First-principles data

Ti6Al3CN2 (space group No. 12), on the lattice of Hf6Al3CN2; r2SCAN; lowest zone-centre optic mode frequency (negative when imaginary): 125.8 1/cm
ZrAgSi (space group No. 187); PET-OMAD-S (machine-learned potential); bulk elastic modulus: 134 GPa
chalcopyrite AgGaTe2, -3% biaxial strain in the (110) plane; PBEsol; energy difference ΔE with respect to the unstrained lattice: 13.69 meV/atom; mean in-plane stress (negative in compression): -2.448 GPa
CrCuTe4 (space group P2/m); PBEsol; density of states within about 0.2 eV of the Fermi energy: 0.417 states/eV per atom; spin polarization near E_F: -27.04 %; maximum spin magnetic moment on a single atom: 2.665 μB
Hf4AgZnN2 (space group No. 187); HSE06; V/N: 16.0 A^3/atom
RbK2F3 (space group No. 71); r²SCAN+D3(BJ); average electronic part of the relative permittivity: 1.941; n_avg (long-wavelength limit, mean over directions): 1.393
Na2CdSTe (space group No. 156); PBEsol; bulk elastic modulus: 28 GPa
CaMoO4 (space group I41/amd); Hartree-Fock; calculated bandgap: 13.50 eV [measured: CaMoO4 (I41/a): band gap = 3.87 eV (powder, optical band gap)]
Pb3Sn3S2Se4 (space group No. 164); HSE06; calculated smallest direct gap: 0.177 eV
HfNb5Pd2 (space group No. 71), +2% biaxial strain in the (100) plane; OFR2; V/N: 17.3 A^3/atom
AgInTe2 (space group I-42d), -1.6% biaxial strain in the (100) plane; PBEsol; energy difference ΔE with respect to the unstrained lattice: 2.270 meV/atom; mean in-plane stress (negative in compression): -0.694 GPa
Mg4Te3Se (space group P63mc); r2SCAN; orientation-averaged phonon thermal conductivity at room temperature: 9.443 W/m·K; κ_L (⊥ c, 300 K): 8.734 W/m·K; lattice thermal conductivity in the c direction at room temperature: 10.86 W/m·K; direction-averaged lattice contribution to the thermal conductivity at room temperature with every element isotopically pure: 9.873 W/m·K
V2B3 (space group No. 63), +2% biaxial strain in the (001) plane; MACE-MPA-0 (machine-learned potential); V/N: 8.6 A^3/atom [measured: unstrained V2B3 (Cmcm): volume = 8.41 Å³/atom (diffraction)]
rock-salt TiN (space group Fm-3m); rSCAN; V/N: 9.5 A^3/atom [measured: volume = 9.51 Å³/atom (diffraction)]
hexagonal-diamond Ge, -2% uniaxial strain along [1-100]; PBEsol; lowest zone-centre optic mode frequency (negative when imaginary): 49.16 1/cm
LaTi3 (space group No. 187); HSEsol; density of states within about 0.2 eV of the Fermi energy: 0.797 states/eV per atom
Sn3O2I2 (space group No. 12); r²SCAN+rVV10; D_calc: 5.647 g/cc; average distance from each atom to its closest neighbor: 2.467 Å; unit-cell edge length a: 11.61 Å; lattice constant b: 3.838 Å; lattice parameter c: 8.528 Å; angle between the a and c axes of the conventional cell: 96.62 °
Ru2O5 (space group No. 12); PET-OMat-S (machine-learned potential); Hill-averaged shear modulus G_H: 49.67 GPa; E_VRH: 130.0 GPa; Poisson's ratio (Hill): 0.308; v_L (polycrystal): 5.893 km/s; transverse wave speed c_T in a polycrystalline solid: 3.102 km/s; Θ_D (elastic): 439.6 K
TlGaSSe (space group No. 186), +1.2% biaxial strain in the (0001) plane; PET-MAD-S 1.6+D3(BJ) (machine-learned potential); V/N: 26.3 A^3/atom
Ba2SrRuSe6 (space group No. 148); HSE06 (remark: doubtful); enthalpy of formation: -1.17 eV atom⁻¹
InPO2S2 (space group P1); WC; enthalpy of formation: -1.17 eV atom⁻¹
Sc4C2SbP (space group No. 187); r²SCAN+rVV10; V/N: 16.8 A^3/atom
NbPt3 (space group No. 221), +0.5% biaxial strain in the (001) plane; LDA; density of states within about 0.2 eV of the Fermi energy: 1.377 states/eV per atom; average v_F: 2.339 10⁵ m/s
CsNa2P (space group R-3m); LDA; V/N: 29.0 A^3/atom
CdAs2O6 (space group No. 162); LDA; enthalpy of formation: -1.58 eV atom⁻¹
La2Sc2Ge2N (space group No. 139); MS-PBEl; density of states within about 0.2 eV of the Fermi energy: 0.777 states/eV per atom
Ti2CuSn (space group No. 123); HSE12s (remark: without LO-TO splitting); highest-frequency Γ mode without LO–TO splitting: 297 1/cm
ordered Mg0.5Cd0.5S0.5Se0.5 (space group No. 25), at 1.5 GPa; HSE06; calculated bandgap: 2.72 eV
cubic antiperovskite Ca3GeO (space group No. 221); HSE06; enthalpy of formation: -1.60 eV atom⁻¹
Sc4Sb3Se (space group No. 25); PBEsol (remark: without LO-TO splitting); highest-frequency Γ mode without LO–TO splitting: 285 1/cm
V2NbRu (space group No. 123); AM05; calculated bandgap: 0.00 eV
NbCrN (space group P4/nmm), +1% uniaxial strain along [001]; r2SCAN; lowest zone-centre optic mode frequency (negative when imaginary): 140.8 1/cm